DFT results

* monoclinic Co3PbSn5 (#12): r²SCAN calculated band gap 0.00 eV
* orthorhombic CoGeTe (#61): HSE06 calculated band gap 0.79 eV; vs observed: band gap = 0.6 eV (orthorhombic, approximate)
* BaSrInSbO6 (F-43m): HSE06 calculated band gap 2.87 eV
* orthorhombic Ba2ZnP2 (#72): DD-r²SCANH with spin-orbit coupling calculated band gap 1.40 eV
* rhombohedral Li2Cr3TiO8 (#166): r²SCAN+U calculated band gap 0.00 eV
* Ag6MgS4 (P42/nmc): HSE06 calculated band gap 1.45 eV
* rhombohedral Cu4HfTe4 (#160): HSE06 calculated band gap 0.13 eV
* tetragonal Mg2Zn3SeS4 (#119): G0W0 with spin-orbit coupling calculated band gap 4.01 eV
* rhombohedral Cd5SeS4 (#160): HSE06+D3 calculated band gap 1.77 eV
* Ba3Mo2O7 (I4/mmm): HSE06 calculated band gap 1.42 eV
* HfW17Se36 (P-6m2): HSE06+D3 calculated band gap 0.00 eV
* tetragonal TlGaTe2 (thallium gallium telluride) (#140): r²SCAN calculated band gap 0.88 eV; vs observed: band gap = 0.84 eV (thermal gap from electrical transport)
* Nd3SbO7 (Cmcm): HSE06 (remark: 4f levels left out) calculated band gap 4.63 eV
* monoclinic CaSbS2Br (#12): HSE06 calculated band gap 2.28 eV
* B3 magnesium telluride: DD-r²SCANH with spin-orbit coupling calculated band gap 3.86 eV; vs observed: band gap = 3.5 eV (quoted in the Experimental column of Table 1)
* hexagonal Ti24Ge8C17 (#187), no spin: r²SCAN calculated band gap 0.00 eV
* Co16Si15As (Fm-3m): r²SCAN calculated band gap 0.00 eV
* CdS (P63mc): G0W0 with spin-orbit coupling calculated band gap 2.38 eV; vs observed: CdS (phase not stated): band gap = 2.4 eV (bulk crystal)
* Cu2MgP2S6 (R3): r²SCAN calculated band gap 2.76 eV
* Be8Sn8SbAs12P3 (C2): r²SCANh calculated band gap 1.32 eV
* triclinic RbSb2Se4 (#2): G0W0 with spin-orbit coupling calculated band gap 1.69 eV
* tetragonal Ag16BiGa7Al8S32 (#82): r²SCANh calculated band gap 2.26 eV
* LiHgAsO4 (I-4): HSE06 calculated band gap 3.29 eV
* tetragonal Ga3Sb(NO2)4(NO3)16 (#82): HSE06+D3 calculated band gap 3.01 eV
* orthorhombic CdZn4Te4S (#44): DD-r²SCANH with spin-orbit coupling calculated band gap 2.09 eV
* monoclinic LaTaN3 (#14): G0W0 with spin-orbit coupling calculated band gap 1.24 eV
* GeSiO4 (P3121): r²SCANh calculated band gap 6.31 eV
* monoclinic RbC4O3N2H4Cl (#14): HSE06 calculated band gap 4.87 eV
* trigonal SmAgZnP2 (#156): HSE06 (remark: 4f levels left out) calculated band gap 0.80 eV
* rhombohedral BTO: HSE06 calculated band gap 3.98 eV; vs observed: BaTiO3 (tetragonal, P4mm): band gap = 3.26 eV (298 K)
* wurtz-stannite Ag2CdGeS4: an optimally tuned hybrid with spin-orbit coupling calculated band gap 2.11 eV; vs observed: Ag2CdGeS4 (Pna21): band gap = 2.32 eV (UV/vis/NIR diffuse reflectance)
* tetragonal Rb2CaF4 (#139): HSE06 calculated band gap 8.06 eV